DFT results

rock salt HfN by DFT-r2SCAN → elastic constant C44 127.7 GPa, Poisson's ratio (Hill average) 0.258, longitudinal speed of sound in a polycrystal 6.099 km/s, transverse speed of sound in a polycrystal 3.485 km/s, elastic Debye temperature 511.2 K; vs experiment: C44 150 GPa (295 K, neutron scattering), Poisson's ratio 0.25 (cubic), Debye temperature 291 K (NaCl type, 298 K, diffraction, X-ray Debye-Waller factors)
FeCo3Ni (Cm), -2.25% biaxial strain in the (001) plane by DFT-PBEsol → density of states within about 0.2 eV of the Fermi level 1.037 states/eV per atom, spin polarisation near the Fermi level -58.87 %, largest spin moment on one atom 2.437 μB, mean in-plane stress, positive in tension -8.708 GPa
CuPt-ordered Ga2PAs, +1.5% uniaxial deformation along [11-20] by DFT-PBE → lowest optical phonon at the zone centre (negative if imaginary) 68.70 cm⁻¹
α-Zr (P63/mmc, No. 194) by DFT-PBE → density of states within about 0.2 eV of the Fermi level 1.028 states/eV per atom, mean Fermi velocity 3.258 10⁵ m/s
CdSnSiGeO7 (P1, No. 1), +1.2% uniaxial deformation along [010] by mBJ → mean electron effective mass 0.40 m_e
WMo3 (P2/m, No. 10) by DFT-PBEsol → lattice constant a 2.720 Å, lattice constant b 4.433 Å, lattice constant c 5.202 Å, density 12.68 g/cm³, mean distance to the nearest neighbour 2.714 Å, β of the conventional cell 100.1 °
K6SbPTe8 (Amm2) by DFT-r2SCAN → hole mass (harmonic mean over directions) 1.046 m_e
Hf2Nb2TiC5 (I4mm, No. 107), under an applied pressure of 4 GPa by DFT-PBEsol → calculated band gap 0.00 eV
Na4MgNi3F12 (Cmmm, No. 65) by PBE+U → formation energy -2.79 eV/atom
TaW3Mo2N6 (P3m1, No. 156), (0001) biaxial strain, ε_∥ = +1.6%, ε_⊥ = 0 by DFT-r2SCAN → density of states within about 0.4 eV of the Fermi level 0.513 states/eV per atom, energy relative to the unstrained cell 12.94 meV/atom, mean in-plane stress, positive in tension 12.37 GPa
Ga2BAs3 (P3m1, No. 156), (0001) in-plane biaxial strain of -1% by DFT-PBE → volume 20.3 Å³/atom
Ba3Ti2SnO9 (Cmmm, No. 65), (001) in-plane biaxial strain of -1% by DFT-r2SCAN (remark: doubtful) → hole mass (harmonic mean over directions) 1.213 m_e
TiMo (Pm-3m, No. 221) by MACE-MPA-0 (machine-learned potential) → formation energy -0.04 eV/atom
BaAg2ZrTe4 (Cmm2), at 2 GPa by HSE06@PBE → calculated smallest direct gap 2.091 eV
SrPbZr2S6 (Pmm2, No. 25) by PET-MAD-S 1.6 (machine-learned potential) → volume 25.8 Å³/atom
CoNi2Pd (P3m1, No. 156) by DFT-PBE → calculated band gap 0.00 eV